Calculated properties

r²SCAN gives magnesium nickel aluminum oxide (Mg8NiAl15O32) (space group R-3m, rhombohedral) a mass density of 3.67 g cm⁻³, a decomposition energy ΔE_d (compound minus competing phases) of 4 meV/atom and a cohesive energy per atom of 6.06 eV per atom.

r²SCAN predicts that W2Al3Ge (space group P1) has a calculated electronic band gap of 0.0 eV.

r²SCAN+U gives lead tungsten oxide (Pb2WO5) (space group C2/m, monoclinic) a calculated minimum vertical gap between the valence and conduction bands of 3.60 eV. When Pb2WO5 (C2/c) is measured, the band gap is 3.4 eV (powder, UV/Vis reflectance edge).

HSE predicts that barium cobalt oxide (BaCo4O8) (space group R-3m, rhombohedral) has a maximum atomic magnetic moment μ_max of 1.00 μB, a saturation magnetisation μ_0M_s of 0.00 T and an E(lowest non-FM order) − E(FM) of -19 meV per magnetic atom.

r²SCAN predicts that the (10-14) surface of HfTiC2 (space group R-3m) has a surface energy σ of 1.8 J/m2.

r²SCAN, harmonic gives intermetallic MgPdAl (space group P63/mmc, hexagonal) a lowest optical phonon frequency ω_opt(Γ) in r2SCAN (< 0 if imaginary) of 25 cm^-1, a highest zone-centre mode frequency from r²SCAN, neglecting LO–TO splitting of 365 cm^-1, a min. cell-doubling phonon freq. (r2SCAN, imaginary as negative) of -45 cm^-1, a largest-magnitude imaginary frequency in the r2SCAN phonon spectrum (shown as negative, 0 if none) of -45 cm^-1 and an upper limit of the r2SCAN phonon spectrum of 381 cm^-1.

r²SCAN predicts that roquesite (copper indium sulfide) has a mean atomic volume of 21 Å³ per atom. When CuInS2 (I-42d) is measured, the volume is 21.04 Å³/atom (diffraction).

r²SCAN+rVV10 predicts that Tl2Hf(BO3)2 (space group R-3m, rhombohedral) has a mean atomic volume of 14 Å³ per atom.

r²SCAN predicts that the (211) facet of scandium aluminum silicide (Sc2AlSi2) (space group P4/mbm, tetragonal) has an electron work function of 4.1 eV.

r²SCAN predicts that the (111) facet of europium hydride (EuH) (space group Fm-3m, cubic) has an electron work function of 3.2 eV.

r²SCAN predicts that U2O5 (space group Pbam) has a mean atomic volume of 16 Å³ per atom. As measured, U2O5 (Pnma) has a volume of 16.04 Å³/atom (diffraction).

r²SCAN gives holmium indium telluride (Ho5In2Te2) (space group Cmce, orthorhombic) a mass density of 8.69 g cm⁻³, a decomposition energy ΔE_d (compound minus competing phases) of -5 meV/atom and an electronic density of states at the Fermi level N(E_F) of 0.45 per eV per atom.

r²SCAN+rVV10 gives Cu2CdGeTe2Se2 (space group C2) a calculated electronic band gap of 0.2 eV.

r²SCAN predicts that copper tantalum oxide (Cu6TaO8) (space group I422, tetragonal) has a magnetic moment of 0.0 μB/atom.

HSE predicts that Ba8HfGe7O24 (space group P1, triclinic) (NM calculation) has an E_form of -2.5 eV per atom.

r²SCANh predicts that LaSc3Nb4(PO4)8(SO4)4 (space group P1, triclinic) has a calculated minimum vertical gap between the valence and conduction bands of 3.95 eV, a calculated E_g^SOC of 3.94 eV, a mass density of 2.99 g cm⁻³ and a decomposition energy ΔE_d (compound minus competing phases) of 48 meV/atom.

r²SCAN+rVV10 predicts that Cu2ScTe3 (space group C2/m) has a magnetic moment of 0.0 μB/atom.

r²SCAN+rVV10 gives Hf3Te2 (space group I4/mmm) a surface energy of the most stable facet and termination of 0.23 J/m2 and a WF of the most easily formed facet in its most stable termination of 4.09 eV.

r²SCAN gives intermetallic Sc4RuCu3 (space group P4/mmm, tetragonal) an E_form of -0.4 eV per atom.

r²SCAN gives BaPbGeO4 (space group P212121, orthorhombic) a G-modulus of 28 GPa and a Young's modulus of 71 GPa.

r²SCAN predicts that an intermetallic W2Al(11-20) slab (space group P-3m1, trigonal) (remark: on (11−20), next to W) has a ΔE‡_diss(N2*, r²SCAN) of 0.70 eV.

r²SCAN predicts that intermetallic Gd2Ru3Al (space group R-3m, rhombohedral) has a weighted surface energy of the Wulff shape of 1.76 J/m2, a Wulff area ratio A_{hkl}/A_total for the dominant form of 29 %, a flatness of the Wulff construction of 1.02, a particle elongation (Gibbs–Wulff construction) of 1, a particle sphericity from the Wulff construction of 0.98 and a formation energy of a 5-nanometer particle of -0.201 eV per atom.

r²SCAN+rVV10 predicts that bismuth manganese iron oxide (Bi4MnFe3O12) (space group P1, triclinic) has an E_form of -1.6 eV per atom.

the study of adsorption in HSE06 (starting from r²SCAN's structures) gives a Fe2P-type Pd2Ge(11-21) slab (remark: on one of two sides that nearly tie) a hybrid-DFT (HSE06) adsorption energy for *S of -0.798 eV and a HSE06 adsorption energy difference ΔE_H* − ΔE_S* of 0.27 eV.